DFT results

When CsK3S2 (P-4m2, no. 115) is calculated with hybrid DFT (HSE06) (remark: without LO-TO splitting), the top optical phonon is 184 cm⁻¹.
When GeS2 (P3121, no. 152) ((0001) plane strained biaxially by -1.5%) is calculated with HISS, the computed smallest direct gap is 3.537 eV, the energy relative to the unstrained cell is 2.331 meV/atom and the mean in-plane stress, positive in tension is -1.118 GPa.
We ran PET-OMAD-S (machine-learned potential) on Li2GeS3 (Imm2, no. 44) and found that its energy of formation is -0.9 eV per atom.
When MgRuO4 (Pnc2, no. 30) is calculated with SCAN, the density of states within about 0.4 eV of the Fermi level is 0.627 states/eV per atom.
We ran r2SCAN+rVV10 on Lu2CoNi3 (R-3m, no. 166) and found that its volume is 14 Å³ per atom.
We ran DFT-PBEsol on CdAgCl3 (P-31m, no. 162) and found that its energy of formation is -0.9 eV per atom.
We ran hybrid DFT (HSE06) on Mn2CoZn (P4mm, no. 99) ((100) plane strained biaxially by +1.5%) and found that its lowest optical phonon at the zone centre (negative if imaginary) is 137.7 cm⁻¹.
When HgO (Pm-3n, no. 223) is calculated with DFT-PBEsol, the volume is 22 Å³ per atom. In experiments on HgO (Imm2), the volume is 16.13 Å³/atom (diffraction).
When In4GaAl3Sb8 (I-4m2, no. 119) is calculated with PET-MAD-S 1.6+D3(BJ) (machine-learned potential), the bulk modulus is 47 GPa.
When BaFe2Si2N (I4/mmm, no. 139) is calculated with hybrid DFT (HSE06), the density of states within about 0.2 eV of the Fermi level is 0.348 states/eV per atom, the spin polarisation near the Fermi level is -17.06 % and the largest spin moment on one atom is 2.973 μB.
When InGa (Cmcm, no. 63) (in the unit cell of InAl) is calculated with GAM, the density of states within about 0.2 eV of the Fermi level is 0.383 states/eV per atom and the mean Fermi velocity is 12.38 10⁵ m/s.
When cubic inverse perovskite Sr3SiO is calculated with BEEF-vdW, the energy of formation is -1.3 eV per atom.